formula & space group & case & theory & remark & result & measured \\
\hline
orthorhombic HgIn$_4$Ge$_4$Si$_5$As$_6$ & Pmn2$_1$ & - & r²SCAN & - & crystal density 5.16 g cm⁻³; decomposition energy (negative if stable) 83 meV atom⁻¹; E$_{coh}$ per atom 3.40 eV per atom; total DOS at the Fermi energy 0.04 per eV per atom & - \\
rhombohedral RuIrF$_6$ & R-3 & - & r²SCAN & - & V/N 12 Å^3/atom & - \\
BaZrGe3O9 & P-6c2 & - & r²SCAN & - & V/N 16 Å^3/atom & - \\
rhombohedral W$_4$C$_3$O$_2$ & R-3m & - & r²SCAN & - & computed energy gap 0.0 eV & - \\
skutterudite Rh$_2$Ge$_3$Se$_3$ & - & - & r²SCAN & - & V/N 20 Å^3/atom & - \\
orthorhombic ordered Hf$_{0.5}$ZrTi$_{0.5}$Si$_3$Se & Pmma & - & r²SCAN & - & ΔH$_f$ -0.9 eV per atom & - \\
NbRuGe & Pnma & - & r²SCAN & - & crystal density 9.54 g cm⁻³; decomposition energy (negative if stable) 12 meV atom⁻¹; E$_{coh}$ per atom 6.00 eV per atom; total DOS at the Fermi energy 0.73 per eV per atom & - \\
beta-CuI & P6$_3$mc & - & r²SCAN+rVV10 & - & V/N 27 Å^3/atom & volume 28.51 Å³/atom (diffraction) \\
tetragonal Mg$_2$SnTe$_4$ & I-4 & compare: mixture & RPBE & - & volume V from the Hammer–Hansen–Nørskov functional (RPBE) 38.31 Å^3/atom; RPBE formation energy -0.547 eV per atom & - \\
orthorhombic Re$_2$P & Pnma & (100) surface & r²SCAN & - & E$_{surf}$ 2.5 J m⁻² & - \\
Ti3BO & Cmcm & - & r²SCAN & - & V/N 12 Å^3/atom & - \\
Sr2Bi3O6 & Imm2 & - & HSE06 & - & computed direct gap E$_g$^dir 1.92 eV; computed energy gap including spin-orbit interaction 1.79 eV; crystal density 7.26 g cm⁻³; decomposition energy (negative if stable) 25 meV atom⁻¹ & - \\
CrB-type ZrSi & - & (111) surface & r²SCAN & - & energy of fluorine adsorption with the regularized-restored SCAN (r²SCAN) functional -1.70 eV & - \\
hexagonal Zr$_2$CBi$_2$ & P6$_3$/mmc & - & r²SCAN & - & crystal density 8.50 g cm⁻³; E$_{coh}$ per atom 5.36 eV per atom; total DOS at the Fermi energy 0.334 per eV per atom & - \\
cubic V$_4$Mn$_3$Co & Im-3m & - & r²SCAN & - & modulus of rigidity (G) 106 GPa; Young modulus 194 GPa & - \\
KNb7Bi2 & P4/nmm & - & r²SCAN+rVV10 & - & weighted surface energy γ̄ (Wulff shape) 0.29 J m⁻²; area fraction of the dominant facet family in the Wulff shape 84 %; equilibrium crystal shape (ECS) flatness 9.65; elongation of the crystal's equilibrium form 1; equilibrium crystal shape (ECS) sphericity Ψ 0.45 & - \\
Ta3BeB5 & Amm2 & - & r²SCAN & - & total magnetic moment per atom 0.0 μ_B/atom & - \\
cubic Hf$_3$Cu$_4$Sn$_4$ & P-43m & - & r²SCAN & - & crystal density 9.20 g cm⁻³; decomposition energy (negative if stable) 16 meV atom⁻¹; E$_{coh}$ per atom 4.57 eV per atom; total DOS at the Fermi energy 0.06 per eV per atom & - \\
trigonal Na$_2$TlPt$_3$Ir$_3$B$_7$N$_7$Te$_{12}$ & P3 & - & r²SCAN+rVV10 & - & ΔH$_f$ -0.8 eV per atom & - \\
BaMg4Te5 & P213 & - & HSE06 & - & computed energy gap 3.1 eV & - \\
trigonal BaZrTeO$_6$ & P312 & - & r²SCAN & - & V/N 16 Å^3/atom & - \\
trigonal GaZrSe$_3$ & P-3m1 & - & r²SCAN+rVV10 & - & ΔH$_f$ -1.2 eV per atom & - \\
SrHf(BO3)2 & R-3c & - & r²SCAN+rVV10 & - & crystal density 5.29 g cm⁻³; decomposition energy (negative if stable) 5 meV atom⁻¹; E$_{coh}$ per atom 7.07 eV per atom & - \\
trigonal V$_{13}$S$_{24}$ & P-31m & - & r²SCAN & - & ΔH$_f$ -1.1 eV per atom & - \\
orthorhombic NaCoTiO$_4$ & Pmmn & - & r²SCAN & - & bulk modulus 93 GPa & - \\
KZr6Te2 & I4/mmm & - & a search for other structures (r²SCAN+rVV10, from learned potentials' guesses) & - & energy of the lowest competing structure found in a search relative to this crystal 29 meV atom⁻¹ & - \\
hexagonal VS & P6$_3$/mmc & (11-20) surface & r²SCAN & on (11−20), next to S and V & r2SCAN activation energy for N$_2$ dissociation from the gas phase 2.33 eV; N$_2$ dissociation barrier relative to the adsorbed molecule at the r2SCAN level 3.05 eV; transition-state (TS) energy for N$_2$ splitting at the r2SCAN level 2.330 eV; dissociative chemisorption energy of N$_2$ with fragments on neighbouring sites at the r²SCAN level 1.19 eV & - \\
monoclinic CaBi$_2$O$_4$ & C2/c & Pb$_{\mathrm{Bi}}$ defect & r²SCAN, against HSE06's band edges & - & ionisation energy of the defect's deepest level with respect to the closer band edge 1.00 eV; acceptor ionization energy 1.00 eV; classical capture barrier 1.12 eV & - \\
Ba3As2Se6 & R3c & Zr on As's site & the study of a defect in HSE06 (with r²SCAN+rVV10's lattice and size correction) & - & HSE06 depth of the Zr donor level below the CBM 1.13 eV; HSE06 acceptor ionisation energy of the defect, measured from the top of the valence band 1.55 eV; HSE06 ionization energy of the deepest defect level, measured from the nearer band edge 1.13 eV & - \\
Hf8C5 & R-3m & - & r²SCAN & - & bulk modulus 178 GPa & - \\
triclinic Na$_5$CuHf$_3$Te$_3$O$_{18}$ & P-1 & - & r²SCAN & - & total magnetic moment per atom 0.0 μ_B/atom & - \\
Hf5O9S & P21/c & (100) surface & G₀W₀@r²SCAN, with the vacuum from r²SCAN & - & IP (G0W0) 7.94 eV; depth of the G0W0 quasiparticle conduction band edge below the vacuum level 4.33 eV & - \\